DFT results

| Compound | Space group | Case | Method | Remark | Result | measured |
|---|---|---|---|---|---|---|
| Ga4Al3N5AsP | Cm | - | PET-MAD-S 1.6 (machine-learned potential) | - | formation energy -0.66 eV/atom | - |
| Mo2Sn3Sb | Fmm2 | - | DFT-PBEsol | without LO-TO splitting | highest zone-center phonon 224 cm-1 | - |
| LaO2 | C2/m | - | DFT-HSE06 | doubtful: it includes the strain energy of another functional's geometry | formation energy -3.06 eV/atom | - |
| Cu2HgSnTe4 | I-42m | - | DFT-r2SCAN | - | density 6.557 g/cm³; mean distance to the nearest neighbour 2.644 Å; lattice constant a 6.261 Å; lattice constant c 12.36 Å; mean distance from the Sn site to its 4 nearest neighbours 2.808 Å | density = 6.66 g/cm³ (tetragonal, directly measured, not X-ray), a = 6.162 Å (tetragonal) |
| MoSnSSe3 | P3m1 | at 1.5 GPa | r2SCAN+rVV10 | without LO-TO splitting | highest zone-center phonon 320 cm-1 | - |
| ordered In0.75Ga0.25P0.75Sb0.25 | Pm | - | r2SCAN+SOC | - | volume 26.5 Å³/atom | - |
| aluminium monotelluride | R3m | at 8 GPa | DFT (LDA) | - | volume 25.5 Å³/atom | - |
| ordered NaIn0.5Al0.5Se2 | I-4 | - | G0W0+BSE | - | refractive index at 589 nm with excitons 2.361 | - |
| TaRhZn2 | P4mm | - | PET-OMat-S (machine-learned potential) | without LO-TO splitting | highest zone-center phonon 189 cm-1 | - |
| GeZr2S3Se3 | P3m1 | -0.75% biaxial strain in the (10-10) plane | rVV10 | - | volume 23.4 Å³/atom | - |
| Ni2AuAg | Fm-3m | - | DFT-HSE06 | doubtful: the run may have ended in a false, metastable or unconverged electronic or spin state | shear modulus (Hill average) 106.5 GPa; Young's modulus (Hill average) 268.7 GPa; elastic constant C11 222.3 GPa; elastic constant C12 170.7 GPa; elastic constant C44 244.8 GPa | - |
| Nb4PdAg | Cmmm | - | HISS+SOC | - | volume 17.0 Å³/atom | - |
| aluminium nitride | - | -1% uniaxial strain along [0001] | DFT-r2SCAN | - | volume 10.3 Å³/atom | unstrained AlN (P63mc): volume = 10.43 Å³/atom (diffraction) |
| TaTi2Si3C6 | P3m1 | - | PET-MAD-S 1.6 (machine-learned potential) | - | volume 11.9 Å³/atom | - |
| AuSn | Pnma | - | SevenNet-0 (machine-learned potential) | - | lowest optical phonon at the zone centre (negative if imaginary) 29.82 cm⁻¹ | - |
| SrAl2Te4 | P4/nbm | -2% biaxial strain in the (110) plane | MN15 | - | theoretical smallest direct gap 3.418 eV | - |